{"compound": "Li3VO4", "space_group": "P2/c", "system": "uniaxial [010] strain of -3%", "method": "sX-LDA", "theoretical energy band gap [eV]": 3.8, "expt.": "unstrained Li3VO4 (Pmn21): optical gap 3.87 eV (single crystal, UV-visible transmission edge)"}
{"compound": "MgAlInSiO6", "space_group": "R3", "method": "HSE06", "theoretical energy band gap [eV]": 5.4}
{"compound": "Mg6Co4ZnCdSi4", "space_group": "Cm", "method": "SG4", "theoretical energy band gap [eV]": 0.0}
{"compound": "La2AlInO6", "space_group": "R-3", "method": "WC", "theoretical energy band gap [eV]": 4.1}
{"compound": "Zn7CuO8", "space_group": "P4/mmm", "system": "under biaxial strain of +2% in the (110) plane", "method": "PBEsol+DMFT", "theoretical energy band gap [eV]": 2.4}
{"compound": "Sr2GeO4", "space_group": "P21/c", "method": "HSE06", "theoretical energy band gap [eV]": 5.5}
{"compound": "BaCrF6", "space_group": "R-3m", "system": "ferromagnetic", "method": "SOGGA", "theoretical energy band gap [eV]": 0.0}
{"compound": "CaLaAg2Pb2", "space_group": "P-3m1", "system": "on the lattice of CaLaCu2Pb2", "method": "HISS", "theoretical energy band gap [eV]": 0.0}
{"compound": "In4Ga3P6Sb", "space_group": "R3m", "system": "at the lattice parameters of In4Ga3As6Sb", "method": "HISS+SOC", "theoretical energy band gap [eV]": 0.0}
{"compound": "ZrNbSe4", "space_group": "P2/m", "system": "-1.5% uniaxial strain along [001]", "method": "rev-vdW-DF2", "theoretical energy band gap [eV]": 0.0}
{"compound": "Zr4IrRh3As4", "space_group": "P-43m", "method": "HSE06", "theoretical energy band gap [eV]": 1.7}
{"compound": "BeAg2SiTeSe3", "space_group": "P1", "method": "HSE06", "theoretical energy band gap [eV]": 2.2}
{"compound": "Co4Rh5Zn", "space_group": "P4/mmm", "system": "-1% uniaxial strain along [100]", "method": "PBEsol", "theoretical energy band gap [eV]": 0.0}
{"compound": "Ba2PbZr3O9", "space_group": "C2", "method": "ωB97X", "theoretical energy band gap [eV]": 9.7}
{"compound": "Pd4Ag2ZnHg", "space_group": "P4/mmm", "method": "HSE06", "theoretical energy band gap [eV]": 0.0}
{"compound": "K2RuO2F4", "space_group": "C2/m", "method": "PBEsol+U", "theoretical energy band gap [eV]": 1.1}